Calculations on SbAlO3 (space group R3m, rhombohedral) with HSE06 yield a volume per atom of 11.4 Å^3/atom.
With PBEsol, we obtain for LiFeP (space group P4/nmm, tetragonal) (at a pressure of 1.5 GPa) a volume per atom of 12.7 Å^3/atom.
With r2SCAN, we obtain for Zr2Co2Sn (space group P4/mbm, tetragonal) (uniaxial [001] strain of -1.5%) a volume per atom of 16.7 Å^3/atom.
With SevenNet-l3i5 (machine-learned potential), we obtain for Cs2YScS4 (space group P-3m1, trigonal) a volume per atom of 27.8 Å^3/atom.
Calculations on PbZn5S4Se2 (space group P3m1, trigonal) with LDA (remark: doubtful: it includes the strain energy of another functional's geometry) yield a formation energy per atom of -0.69 eV atom⁻¹.
With AM05, we obtain for K2In (space group P6/mmm, hexagonal) a DOS near EF (about ±0.2 eV) of 0.668 states/eV per atom, an average vF of 3.769 10⁵ m/s, a Voigt–Reuss–Hill shear modulus of 4.32 GPa, an E_VRH of 11.39 GPa, an elastic constant C11 of 21.53 GPa and an elastic constant C12 of 10.95 GPa.
With HSE06, we obtain for molybdic anhydride-II (space group P21/m, monoclinic) ([100], [010] shear strain component = +4.5%) a strong-absorption onset (α = 10 μm⁻¹) of 4.284 eV, a reflectivity R(λ = 589 nm) of 17.39 %, a refractive index at a wavelength of 589 nm of 2.431, an extinction coefficient k at 589 nm of 0.000, a refractive index at a wavelength of 193 nm of 1.893 and an extinction coefficient k at 193 nm of 1.751. Measurements on unstrained MoO3 (Pnma) find a refractive index of 2.3.
With PBEsol, we obtain for FeCoPd4Ni10 (space group C2/m) (-0.5% uniaxial strain along [010]) a DOS near EF (about ±0.4 eV) of 1.276 states/eV per atom, a spin polarization around the Fermi energy of -51.85 %, a largest on-site spin moment of 2.724 μ_B, an energy difference ΔE with respect to the unstrained lattice of 0.191 meV per atom and a σ (uniaxial, tension positive) of -1.053 GPa.
With PET-OMAD-S (machine-learned potential), we obtain for VW4Ge3 (space group I4/mcm) a Voigt–Reuss–Hill shear modulus of 109.1 GPa, an E_VRH of 283.1 GPa, an elastic constant C11 of 407.2 GPa, an elastic constant C12 of 177.0 GPa, an elastic constant C13 of 144.1 GPa and an elastic constant C33 of 364.8 GPa.
Calculations on CuMoFe2Pt4 (space group P4/mmm) with HSE06 yield a volume per atom of 14.2 Å^3/atom.
Calculations on CuCd2ScTe4 (space group I-42m, tetragonal) with PBEsol yield a computed E_gap of 1.08 eV.
With r2SCAN, we obtain for HfZrVTe6 (space group Cm) (spins ferromagnetic) a DOS near EF (about ±0.4 eV) of 0.429 states/eV per atom, a spin polarization around the Fermi energy of 50.73 % and a largest on-site spin moment of 1.943 μ_B.
With PBEsol, we obtain for Mo4Mn5CrCo2 (space group C2/m, monoclinic) (remark: without LO-TO splitting) an ω_max(Γ) of 349 1/cm.
With HISS, we obtain for C4H6N2S2Pb (space group Pmmn) a computed E_gap of 4.54 eV.
With PBEsol, we obtain for Ti8AgAuGa6 (space group I4/mmm, tetragonal) a volume per atom of 15.4 Å^3/atom.
Calculations on zinc-blende manganese monotelluride (under biaxial strain of -1.5% in the (111) plane) with r2SCAN yield a largest on-site spin moment of 4.502 μ_B, a local orbital moment on the most magnetic species of 0.012 μ_B, an energy difference ΔE with respect to the unstrained lattice of 3.101 meV per atom and an average in-plane normal stress (+ tensile, − compressive) of -1.022 GPa. Measurements on unstrained MnTe (NiAs type, P63/mmc) find an ordered moment of 5 μB (for Mn).
Calculations on MnPd4 (space group P-1, triclinic) (uniaxial [010] strain of +1%) with PBEsol yield a DOS near EF (about ±0.4 eV) of 1.088 states/eV per atom, a largest on-site spin moment of 3.815 μ_B, an energy difference ΔE with respect to the unstrained lattice of 0.765 meV per atom and a σ (uniaxial, tension positive) of 1.733 GPa.
With HSEsol, we obtain for CaAl2S4 (calcium thioaluminate) (space group I422, tetragonal) (uniaxial [100] strain of +0.8%) a computed E_gap of 4.47 eV. Experimentally, CaAl2S4 (Fddd) has an optical gap of 4.83 eV (at 13 K, by optical absorption, on a single crystal).
Calculations on GeS2 (germanium disulphide) (space group I-42d, tetragonal) (uniaxial [001] strain of -1.5%) with RS-DDH yield a computed E_gap of 4.13 eV. Experiment gives unstrained GeS2 (amorphous) an optical gap of 3.07 eV (298 K, Tauc gap).
Calculations on C10H22Cl4Se2Sn (space group C2/c, monoclinic) with r²SCAN+rVV10 (remark: doubtful) yield a hole eff. mass (directional harmonic avg.) of 8.559 mₑ.
Calculations on WMo (space group Fd-3m, cubic) with HSE06 yield a DOS near EF (about ±0.2 eV) of 0.343 states/eV per atom, a Voigt–Reuss–Hill shear modulus of 156.1 GPa, an E_VRH of 400.9 GPa, an elastic constant C11 of 562.6 GPa, an elastic constant C12 of 182.6 GPa and an elastic constant C44 of 136.9 GPa.
Calculations on As4S3 (tetraarsenic trisulfide) (space group R-3m, rhombohedral) with r²SCAN+rVV10 yield a mass density of 4.369 g/cm3, a nearest-neighbor distance averaged over all atoms of 2.517 Å, an a of 3.619 Å and a mean first-shell distance at the As site of 2.552 Å. As measured, As4S3 (dimorphite (II), Pnma) has a density of 3.58 g/cm³ (natural mineral).
Calculations on CaTa2Sb2O11 (space group Cm, monoclinic) with SevenNet-0 (machine-learned potential) yield a formation energy per atom of -2.20 eV atom⁻¹.
Calculations on U2O2Te (space group I4/mmm, tetragonal) with r2SCAN yield a largest on-site spin moment of 2.745 μ_B.
Calculations on HfMnC (space group P-62m, hexagonal) with r2SCAN yield a DOS near EF (about ±0.2 eV) of 0.436 states/eV per atom.
Calculations on LaIr2Zn2 (space group I4/mmm) with HSE06 yield a volume per atom of 19.1 Å^3/atom.
With r2SCAN, we obtain for Cu2VTe3Se (space group Cm, monoclinic) (remark: doubtful: it includes the strain energy of another functional's geometry) a formation energy per atom of -0.29 eV atom⁻¹.
Calculations on AmOCl (americium(III) oxychloride) (space group P4/nmm, tetragonal) (uniaxial [110] strain of +0.75%) with PBEsol yield an average lateral strain of -0.244 %.
Calculations on Pb2Cr3As2O2 (space group I-4m2, tetragonal) (under biaxial strain of -1% in the (001) plane) with PBEsol yield a lattice strain Δd/d0 of the (001) planes of 2.097 %.
With r2SCAN, we obtain for Li3CuCl4 (space group R3m, rhombohedral) a hole eff. mass (directional harmonic avg.) of 1.741 mₑ.
Calculations on Cs2TaOBr5 (space group I4mm, tetragonal) (at a pressure of 4.5 GPa) with SG4 yield a volume per atom of 27.2 Å^3/atom.
Calculations on 4H-germanium carbide (uniaxial [0001] strain of -3%) with HSE06 yield a computed E_gap of 2.75 eV.